PBEsol run on Pd₄ZnAl (space group Pmn2₁) finished: compression modulus = 180 GPa
MACE-MPA-0 (machine-learned potential) run on Mg6Al2ScGaO12 (space group Pm) finished: compression modulus = 143 GPa
PET-OMat-S (machine-learned potential) run on MgCd₂Zn₂CoO₆ (space group Cm) finished: compression modulus = 110 GPa
PET-OMat-S+D3(BJ) (machine-learned potential) run on Cd₂HgCl₆ (space group C2/m) finished: compression modulus = 21 GPa
PBE run on LuSiGeNbO₈ (space group I4̄m2) finished: compression modulus = 191 GPa
MACE-MPA-0 (machine-learned potential) run on Li2ZrSiO5 (space group P4/nmm) finished: compression modulus = 122 GPa
r²SCAN run on SnSi₇Ge₈ (space group F4̄3m) finished: compression modulus = 79 GPa
MACE-MPA-0 (machine-learned potential) run on WMo₃N₄ (space group P3̄m1) finished: compression modulus = 439 GPa
PBEsol run on Sc₂O₂Se (space group I4/mmm) finished: compression modulus = 106 GPa
MACE-MPA-0 (machine-learned potential) run on Cs₄Si₂As₃P (space group Cm) finished: compression modulus = 23 GPa
CHGNet 0.3.0 (machine-learned potential) run on Fe₃Ni₃O₈ (space group R3̄m) finished: compression modulus = 93 GPa
vdW-DF-C09 run on cadmium dichloride (space group P3̄m1) finished: compression modulus = 26 GPa
PET-MAD-S 1.6+D3(BJ) (machine-learned potential) run on Ta₃NbP₄ (space group C2) finished: compression modulus = 174 GPa
MACE-MPA-0 (machine-learned potential) run on B2 FeCo (space group Pm3̄m) finished: compression modulus = 212 GPa; vs measured: bulk modulus = 188 GPa (300 K)
LDA run on In₂Ga₂SbP₃ (space group Cmm2) finished: compression modulus = 69 GPa
PBEsol run on Mg₂Cd₂SeTe₃ (space group Cm) finished: compression modulus = 40 GPa
r²SCAN run on rock-salt tin monoarsenide (space group Fm3̄m) finished: compression modulus = 72 GPa
PBEsol run on Y₃Th (space group Pm3̄m) finished: compression modulus = 45 GPa
PET-OMat-S (machine-learned potential) run on SnGeCSi5 (space group Amm2) finished: compression modulus = 78 GPa
PET-MAD-S 1.6+D3(BJ) (machine-learned potential) run on BiScTe₃ (space group Cm) finished: compression modulus = 36 GPa
GFN1-xTB (tight binding) run on InGaPAs (space group Pmn21) finished: compression modulus = 64 GPa
PBEsol run on Ta2NbC3 (space group Immm) finished: compression modulus = 337 GPa
PBEsol run on In2GaSb3 (space group P3m1) finished: compression modulus = 45 GPa
GFN1-xTB (tight binding) run on B₆N₃As₂P (space group P31m) finished: compression modulus = 218 GPa
PBEsol run on SnGeO₄ (space group P2₁/c) finished: compression modulus = 231 GPa
PET-OMat-S (machine-learned potential) run on ZrTi₃Re₈ (space group P3m1) finished: compression modulus = 256 GPa
PET-OMAD-S (machine-learned potential) run on Cd6Zn4S6TeSe3 (space group P1) finished: compression modulus = 59 GPa
Stillinger-Weber (force field) run on ZnCd₃S₄ (space group P4̄3m) finished: compression modulus = 65 GPa
PET-MAD-S 1.6 (machine-learned potential) run on ZrTiGeSi₃ (space group C2) finished: compression modulus = 116 GPa
PET-OMat-S (machine-learned potential) run on HfWCo₂Si₂ (space group Pmc2₁) finished: compression modulus = 214 GPa
MACE-MPA-0+D3(BJ) (machine-learned potential) run on CaMgO₄ (space group P2₁/c) finished: compression modulus = 115 GPa
PBE+U run on BaSrZrTiO₆ (space group F4̄3m) finished: compression modulus = 158 GPa